formula & symmetry & case & experimental value & theory & result \\
\hline
Ca$_2$Zn$_2$SO$_3$ & Pmm2 & - & - & MACE-MPA-0 (machine-learned potential) & ω$_{max}$(Γ) of the simulation cell 457.7 cm-1 \\
Be2H4BNO3F2 & R3 & neutral Be interstitial, 52-atom cell & undoped Be2H4BNO3F2 (R32): optical gap 8.12 eV (UV absorption edge) & HSE06+D3(BJ) & calculated width of the largest electronic gap close to E$_F$ 7.034 eV; calculated electronic gap between occupied and empty levels 7.034 eV \\
Ti$_2$PtNi$_2$ & P4/mbm & - & - & HISS & average DOS within approximately ±0.2 eV of the Fermi level 0.304 states/eV per atom \\
BaRh$_2$Sb & R$\bar{3}$m & Si$_\text{Sb}$, 1/8 substitution & - & HSE & substitutional energy 0.26 eV \\
Ba$_2$MgS$_2$I$_2$ & I4/mmm & (100) face, 9.9 Å thin film & - & r2SCAN+rVV10+SOC & calculated direct gap E$_g$,dir 3.263 eV \\
La$_2$Ru$_2$GeSi & P4mm & - & - & HSE12 & average DOS within approximately ±0.4 eV of the Fermi level 0.528 states/eV per atom \\
MnCu$_2$In & Fm$\bar{3}$m & - & - & GGA-PBEsol & average DOS within approximately ±0.2 eV of the Fermi level 0.344 states/eV per atom; average v$_F$ 7.642 10⁵ m/s; spin polarisation near the Fermi level -7.22 %; maximum local spin moment 3.608 Bohr magnetons \\
MgLa$_2$CoC & P4/mmm & P$_\text{C}$, 1/6 substitution & - & GGA-PBEsol & substitutional energy -1.61 eV \\